hafnium(IV) selenide (HfSe2) (P42/nmc), at p = 0.5 GPa by DFT-PBE -> cell length a 4.602 Å, cell parameter along the c axis 6.736 Å, crystallographic density Dx 7.834 g cm⁻³, average nearest-neighbor distance ⟨dNN⟩ 2.670 Å, minimum first-shell coordination distance d_min of Hf 2.670 Å, maximum distance from Hf to its first-shell neighbors 2.670 Å [measured: HfSe2 (P-3m1) at ambient pressure: density 7.46 g/cm³]
AgCu2Sn (F-43m), at p = 16 GPa by DFT-PBEsol -> cell length a 6.070 Å, crystallographic density Dx 10.51 g cm⁻³, average nearest-neighbor distance ⟨dNN⟩ 2.628 Å, minimum first-shell coordination distance d_min of Sn 2.628 Å, maximum distance from Sn to its first-shell neighbors 2.628 Å, ΔV/V -10.04 %
Au3CuSn4 (P2/m), -1.5% strain applied along the [001] axis by DFT-r2SCAN -> cell length a 5.469 Å, cell parameter along the b axis 4.363 Å, cell parameter along the c axis 7.330 Å, crystallographic density Dx 10.72 g cm⁻³, average nearest-neighbor distance ⟨dNN⟩ 2.745 Å, minimum first-shell coordination distance d_min of Au 2.735 Å
TiTaO4 (P-4m2), at p = 2.5 GPa by DFT-PBEsol -> cell length a 3.449 Å, cell parameter along the c axis 5.010 Å, crystallographic density Dx 8.158 g cm⁻³, average nearest-neighbor distance ⟨dNN⟩ 1.976 Å, average of the 4 shortest interatomic distances from the Ti site 1.985 Å
hcp elemental cadmium (P63/mmc), biaxially strained by -1% in the (0001) plane by DFT-PBE -> cell length a 3.005 Å, cell parameter along the c axis 5.721 Å, crystallographic density Dx 8.345 g cm⁻³, average nearest-neighbor distance ⟨dNN⟩ 3.005 Å, minimum first-shell coordination distance d_min of Cd 3.005 Å, maximum distance from Cd to its first-shell neighbors 3.345 Å [measured: unstrained Cd (hcp, P63/mmc): a = 2.98, c = 5.62 Å (298 K), density 8642 kg/m³, or 8.642 g/cm³ (299 K)]
MoSTe (P3m1) by PBE+D3(BJ) -> cell length a 3.320 Å, cell parameter along the c axis 25.72 Å, crystallographic density Dx 6.915 g cm⁻³, average nearest-neighbor distance ⟨dNN⟩ 2.539 Å, minimum first-shell coordination distance d_min of S 2.414 Å, maximum distance from S to its first-shell neighbors 2.438 Å
LuLiH2F2 (R3m), at p = 8 GPa by DFT-PBEsol -> cell length a 3.580 Å, cell parameter along the c axis 16.32 Å, crystallographic density Dx 6.106 g cm⁻³, average nearest-neighbor distance ⟨dNN⟩ 2.081 Å
Eu2Ni3Al5 (Ibam) by PBE+U -> cell length a 10.25 Å, cell parameter along the b axis 12.47 Å, cell parameter along the c axis 5.634 Å
ordered Hg0.5Zn0.5S (P63mc) by DFT-PBE -> cell length a 4.028 Å, cell parameter along the c axis 13.33 Å, crystallographic density Dx 5.854 g cm⁻³, average nearest-neighbor distance ⟨dNN⟩ 2.417 Å
4H-carborundum, -1.6% strain applied along the [0001] axis by DFT-PBEsol -> cell length a 3.085 Å, cell parameter along the c axis 9.920 Å, crystallographic density Dx 3.258 g cm⁻³, average nearest-neighbor distance ⟨dNN⟩ 1.873 Å, minimum first-shell coordination distance d_min of C 1.870 Å, maximum distance from C to its first-shell neighbors 1.883 Å [measured: unstrained SiC (4H, P63mc): a = 3.074, c = 10.061 Å, density 3.22 g/cm³ (298 K, from lattice parameters)]
Ba2AuSbS4 (Pmmm) by DFT-PBEsol -> cell length a 4.171 Å, cell parameter along the b axis 5.373 Å, crystallographic density Dx 5.404 g cm⁻³, average nearest-neighbor distance ⟨dNN⟩ 2.731 Å, minimum first-shell coordination distance d_min of Ba 2.868 Å, maximum distance from Ba to its first-shell neighbors 3.408 Å
ordered W0.5Mo0.5SeTe (P-6m2) by rVV10 -> cell length a 3.468 Å, cell parameter along the c axis 13.74 Å, crystallographic density Dx 8.040 g cm⁻³, average nearest-neighbor distance ⟨dNN⟩ 2.671 Å, minimum first-shell coordination distance d_min of W 2.599 Å, maximum distance from W to its first-shell neighbors 2.599 Å
Cu2Sc2S3Se (C2), at 1.5 GPa by DFT-PBEsol -> cell length a 12.42 Å, cell parameter along the b axis 5.479 Å, cell parameter along the c axis 5.287 Å, crystallographic density Dx 3.950 g cm⁻³, average nearest-neighbor distance ⟨dNN⟩ 2.323 Å, minimum first-shell coordination distance d_min of Sc 2.424 Å
TaNbN (Cm), biaxially strained by +0.8% in the (001) plane by DFT-PBEsol -> cell length a 5.303 Å, cell parameter along the b axis 9.187 Å, cell parameter along the c axis 4.899 Å, crystallographic density Dx 12.02 g cm⁻³, average nearest-neighbor distance ⟨dNN⟩ 2.145 Å, minimum first-shell coordination distance d_min of Ta 2.136 Å
Si8C5Ge3 (Pm), at p = 20 GPa by DFT-r2SCAN -> cell length a 6.314 Å, cell parameter along the b axis 2.840 Å, cell parameter along the c axis 10.84 Å, crystallographic density Dx 4.363 g cm⁻³, average nearest-neighbor distance ⟨dNN⟩ 1.850 Å, minimum first-shell coordination distance d_min of Si 1.799 Å
TeO3 (R-3c), -1.5% biaxial strain in the (0001) plane by DFT-PBEsol -> cell length a 4.891 Å, cell parameter along the c axis 13.27 Å, crystallographic density Dx 6.367 g cm⁻³, average nearest-neighbor distance ⟨dNN⟩ 1.933 Å, minimum first-shell coordination distance d_min of Te 1.933 Å, maximum distance from Te to its first-shell neighbors 1.933 Å [measured: unstrained TeO3 (R-3c): a = 4.9, c = 13.02 Å (powder X-ray diffraction), density 5.07 g/cm³]
In3TeSeS (Cm), +2% biaxial strain in the (100) plane by PBE+D3(BJ) -> cell length a 20.42 Å, cell parameter along the b axis 4.162 Å, cell parameter along the c axis 10.06 Å, crystallographic density Dx 5.109 g cm⁻³, average nearest-neighbor distance ⟨dNN⟩ 2.650 Å, minimum first-shell coordination distance d_min of S 2.540 Å
Ba2HfZrO6 (Fm-3m), at 3 GPa by DFT-r2SCAN -> cell length a 8.322 Å, crystallographic density Dx 7.379 g cm⁻³, average nearest-neighbor distance ⟨dNN⟩ 2.246 Å, average of the 12 shortest interatomic distances from the Ba site 2.942 Å
willemite-II trisilicon tetranitride, biaxially strained by -2.4% in the (111) plane by DFT-PBEsol -> cell length a 6.379 Å, crystallographic density Dx 3.592 g cm⁻³, average nearest-neighbor distance ⟨dNN⟩ 1.721 Å, minimum first-shell coordination distance d_min of N 1.717 Å, maximum distance from N to its first-shell neighbors 1.738 Å, (111) out-of-plane strain 1.164 % [measured: unstrained Si3N4 (hexagonal): density 3180 kg/m³, or 3.18 g/cm³]
Ru3AuAlB7 (Pm) by DFT-PBEsol -> cell length a 4.030 Å, cell parameter along the b axis 2.914 Å, cell parameter along the c axis 10.34 Å, crystallographic density Dx 8.264 g cm⁻³, average nearest-neighbor distance ⟨dNN⟩ 1.989 Å, ∠(a, c) of the conventional cell 93.87 deg
Ga7N4P3 (R3m) by DFT-PBEsol -> cell length a 3.456 Å, cell parameter along the c axis 60.15 Å, crystallographic density Dx 5.100 g cm⁻³, average nearest-neighbor distance ⟨dNN⟩ 2.059 Å
Ta2WRu (P4/mmm), +3% strain applied along the [110] axis by DFT-PBEsol -> cell length a 3.201 Å, cell parameter along the c axis 6.323 Å, crystallographic density Dx 16.59 g cm⁻³, average nearest-neighbor distance ⟨dNN⟩ 2.719 Å, minimum first-shell coordination distance d_min of Ta 2.718 Å, maximum distance from Ta to its first-shell neighbors 2.803 Å
InAlO3 (R3c), biaxially strained by +2.25% in the (0001) plane by DFT-PBEsol -> cell length a 5.266 Å, cell parameter along the c axis 13.12 Å, crystallographic density Dx 5.998 g cm⁻³, average nearest-neighbor distance ⟨dNN⟩ 1.960 Å, minimum first-shell coordination distance d_min of O 1.917 Å, maximum distance from O to its first-shell neighbors 2.306 Å
ordered Sn1.5Ge0.5C (I-4m2), +2% strain applied along the [110] axis by DFT-PBEsol -> cell length a 3.824 Å, cell parameter along the c axis 16.11 Å, crystallographic density Dx 6.386 g cm⁻³, average nearest-neighbor distance ⟨dNN⟩ 2.292 Å, minimum first-shell coordination distance d_min of C 2.233 Å, maximum distance from C to its first-shell neighbors 2.256 Å
Rb3TaO8 (I-42m) by DFT-r2SCAN -> cell length a 7.102 Å, cell parameter along the c axis 7.969 Å, crystallographic density Dx 4.671 g cm⁻³, average nearest-neighbor distance ⟨dNN⟩ 1.878 Å [measured: a = 7.05, c = 8.05 Å (powder, X-ray diffraction)]
LaYAl2O6 (R32), biaxially strained by -2% in the (0001) plane by DFT-PBE -> cell length a 5.255 Å, cell parameter along the c axis 13.13 Å, crystallographic density Dx 5.993 g cm⁻³, average nearest-neighbor distance ⟨dNN⟩ 1.980 Å, minimum first-shell coordination distance d_min of La 2.389 Å, maximum distance from La to its first-shell neighbors 2.389 Å
MgCu2VO4 (P-6m2) by DFT-PBE -> cell length a 3.308 Å, cell parameter along the c axis 9.872 Å, crystallographic density Dx 4.727 g cm⁻³, average nearest-neighbor distance ⟨dNN⟩ 1.936 Å, minimum first-shell coordination distance d_min of V 1.875 Å, maximum distance from V to its first-shell neighbors 1.910 Å
ordered AlP0.25As0.5Sb0.25 (R3m), +0.5% strain applied along the [0001] axis by DFT-PBEsol -> cell length a 4.058 Å, cell parameter along the c axis 40.12 Å, crystallographic density Dx 3.575 g cm⁻³, average nearest-neighbor distance ⟨dNN⟩ 2.457 Å, minimum first-shell coordination distance d_min of Sb 2.579 Å, maximum distance from Sb to its first-shell neighbors 2.659 Å
In3GaTe2Se2, sheet, -2% uniaxial strain in its plane, at right angles to a shortest lattice vector by DFT-PBEsol -> cell length a 4.094 Å, cell parameter along the b axis 6.891 Å, average nearest-neighbor distance ⟨dNN⟩ 2.625 Å, thickness d from the bottommost to the topmost atom 5.702 Å, minimum first-shell coordination distance d_min of Te 2.653 Å, maximum distance from Te to its first-shell neighbors 2.810 Å
TiBiFe2O6 (R3) by DFT-PBEsol -> cell length a 5.270 Å, cell parameter along the c axis 14.06 Å, crystallographic density Dx 6.845 g cm⁻³, average nearest-neighbor distance ⟨dNN⟩ 1.984 Å
15R-zinc monosulfide, biaxially strained by -2% in the (0001) plane by DFT-PBE -> cell length a 3.772 Å, cell parameter along the c axis 47.78 Å, crystallographic density Dx 4.123 g cm⁻³, average nearest-neighbor distance ⟨dNN⟩ 2.332 Å, minimum first-shell coordination distance d_min of Zn 2.331 Å, maximum distance from Zn to its first-shell neighbors 2.354 Å [measured: unstrained ZnS (15R, R3m): a = 3.82, c = 46.8 Å (hexagonal axes); unstrained ZnS (wurtzite, P63mc): density 4.1 g/cm³ (synthetic)]
In3NPAs (P3m1), biaxially strained by +1.5% in the (0001) plane by DFT-PBE -> cell length a 4.105 Å, cell parameter along the c axis 9.976 Å, crystallographic density Dx 5.297 g cm⁻³, average nearest-neighbor distance ⟨dNN⟩ 2.419 Å, minimum first-shell coordination distance d_min of In 2.190 Å, maximum distance from In to its first-shell neighbors 2.680 Å